DFT results

| compound | space group | case | experiment | theory | remark | result |
|---|---|---|---|---|---|---|
| trigonal InGa2N3 | P3m1, trigonal | - | - | HSE06@PBE | - | theoretical VBM–CBM gap 1.51 eV |
| AgNiAsCl | R3m | - | - | vdW-DF-cx | - | theoretical VBM–CBM gap 0.00 eV |
| orthorhombic ScBa2TaO6 | Pmmm, orthorhombic | at the lattice parameters of ScPb2TaO6 | unstrained ScBa2TaO6 (Fm-3m): band gap = 4.66 eV (powder, diffuse reflectance) | DFT-LDA | - | theoretical lowest direct bandgap 2.720 eV |
| spinel FeCr2S4 | Fd-3m | at 2 GPa | FeCr2S4 (Fd-3m) at ambient pressure: volume = 17.83 Å³/atom (diffraction) | PET-OMat-S (machine-learned potential) | - | atomic volume 17.2 Å3/atom |
| tetragonal Ta3Ru2 | P4/mmm, tetragonal | +0.5% biaxial strain parallel to (100) | - | GGA-PBEsol | - | average DOS within approximately ±0.2 eV of the Fermi level 0.964 states/eV per atom; ΔE vs. the undeformed cell 0.047 meV per atom; mean in-plane stress σ∥ (positive = tensile) 0.158 GPa |
| tetragonal HfAu2 | I4/mmm, tetragonal | pressure: 4 GPa | - | MACE-MPA-0 (machine-learned potential) | - | atomic volume 18.2 Å3/atom |
| monoclinic Ba2SrTi3O9 | Pm, monoclinic | -0.8% biaxial strain parallel to (001) | - | rigid-ion Morse (force field) | doubtful | ΔE vs. the undeformed cell 1.139 meV per atom; mean in-plane stress σ∥ (positive = tensile) -1.847 GPa |
| rhombohedral LiAsF6 | R-3, rhombohedral | at the lattice parameters of LiPF6 | - | GGA-PBEsol | - | lowest Γ-point phonon frequency excluding acoustic modes (imaginary reported as negative) 118.7 cm⁻¹; mean clamped-ion dielectric constant 2.141; n∞ (orientational average) 1.463; double refraction (ne − no) 0.002 |